Within SCAN0, NiAs-type MgTe (-0.5% uniaxial strain along [1-100]) is found to have a volume of 25.7 Å³ per atom. As measured, unstrained MgTe (P63mc) has a volume of 32.42 Å³/atom (diffraction).
Ba2ScAgO4 in P4/mmm was studied in HSE06 hybrid DFT, where its volume equals 17.9 Å³ per atom.
orthorhombic Ga₂Na₂SeTe₃ in #42 (+1.2% biaxial strain in the (010) plane) was studied in SevenNet-l3i5 (machine-learned potential), where its volume equals 28.7 Å³ per atom.
monoclinic CdAgTlS₂ in #13 was studied in r2SCAN meta-GGA, where its volume equals 26.2 Å³ per atom.
Within DFT (PBEsol), rhombohedral B₂AsBi in #160 (-1% uniaxial strain along [11-20]) is found to have a volume of 16.7 Å³ per atom.
rhombohedral NiRuNbSi₃ in #160 was studied in PET-OMat-S (machine-learned potential), where its volume equals 15.3 Å³ per atom.
Within rev-vdW-DF2, rhombohedral TiSe₂ in #166 (at 8 GPa) is found to have a volume of 20.2 Å³ per atom. When TiSe2 (P-3m1) at ambient pressure is measured, the volume is 21.60 Å³/atom (diffraction).
rhombohedral Al₃In₄As₆Sb in #160 was studied in r2SCAN meta-GGA, where its volume equals 26.9 Å³ per atom.
Within EAM (force field), cubic Ni₇Mo in #225 (-1.5% biaxial strain in the (001) plane) is found to have a volume of 11.3 Å³ per atom.
tetragonal CO₂ in #136 (at 6 GPa) was studied in DFT-LDA, where its volume equals 10.0 Å³ per atom. Measurements on CO2 (Pa-3) at ambient pressure find a volume of 14.82 Å³/atom (150 K, diffraction).
rhombohedral NiCo₃ in #166 (+3% biaxial strain in the (0001) plane) was studied in MEAM (force field), where its volume equals 11.4 Å³ per atom.
Within HSE06+D3, monoclinic C₇H₈N₄S in #4 (-1% biaxial strain in the (001) plane) is found to have a volume of 10.0 Å³ per atom. As measured, unstrained C7H8N4S (P21) has a volume of 10.49 Å³/atom (296 K, diffraction).
Within MACE-MPA-0 (machine-learned potential), Rb2KCu3Bi2 in R-3m is found to have a volume of 32.5 Å³ per atom.
tetragonal Ni₃Pt₄Cr in #139 (-1.2% uniaxial strain along [001]) was studied in DFT (PBEsol), where its volume equals 12.9 Å³ per atom.
tetragonal W₈Cu in #139 was studied in SG4, where its volume equals 15.4 Å³ per atom.
cubic CN in #216 was studied in PET-OMAD-S (machine-learned potential), where its volume equals 5.4 Å³ per atom.
tetragonal Pd₈Rh in #139 (+1.5% biaxial strain in the (001) plane) was studied in DFT (PBEsol), where its volume equals 14.5 Å³ per atom.
C4Cl6 in C2/m (at 1.5 GPa) was studied in r2SCAN+D3(BJ), where its volume equals 20.6 Å³ per atom.
Within MACE-MPA-0 (machine-learned potential), monoclinic Pd₄SrBa₃Te₄ in #5 (+0.75% biaxial strain in the (010) plane) is found to have a volume of 30.3 Å³ per atom.
tetragonal Au₂Ti in #139 was studied in SOGGA, where its volume equals 16.2 Å³ per atom. As measured, Au2Ti (I4/mmm) has a volume of 16.74 Å³/atom (diffraction).
tetragonal Pd₂W₃ in #139 was studied in DFT (PBEsol), where its volume equals 15.1 Å³ per atom.
Within GAM, monoclinic GaIn₄Sb₂As₃ in #8 (-0.5% biaxial strain in the (100) plane) is found to have a volume of 32.3 Å³ per atom.
Within PET-MAD-S 1.6 (machine-learned potential), triclinic Sn₃Mg₄GeN₈ in #1 is found to have a volume of 13.4 Å³ per atom.
Within HSE06 hybrid DFT, tetragonal WTi₈ in #139 is found to have a volume of 17.1 Å³ per atom.
Within BEEF-vdW, rhombohedral In₄AgPt₂ in #166 is found to have a volume of 23.6 Å³ per atom.
Within r2SCAN meta-GGA, tetragonal WLaO₄ in #88 is found to have a volume of 14.3 Å³ per atom.
Within PET-MAD-S 1.6+D3(BJ) (machine-learned potential), trigonal Al₂Mg₂Se₅ in #164 (at 3 GPa) is found to have a volume of 21.6 Å³ per atom.
Within PET-OMAD-S (machine-learned potential), orthorhombic Zn₂CuLaSi in #44 is found to have a volume of 17.6 Å³ per atom.
Within DFT (PBEsol), YRu12B6 in R-3m is found to have a volume of 12.2 Å³ per atom.
Within CHGNet 0.3.0 (machine-learned potential), orthorhombic Sc₃SbIn₂F₁₄ in #44 (at 5 GPa) is found to have a volume of 14.6 Å³ per atom.
C18H12 in C2/c was studied in PET-MAD-S 1.6+D3(BJ) (machine-learned potential), where its volume equals 9.4 Å³ per atom. In experiments on C18H12 (C2/c), the volume is 9.49 Å³/atom (125 K, diffraction).
Within rev-vdW-DF2, trigonal VWTa₂S₈ in #156 is found to have a volume of 18.6 Å³ per atom.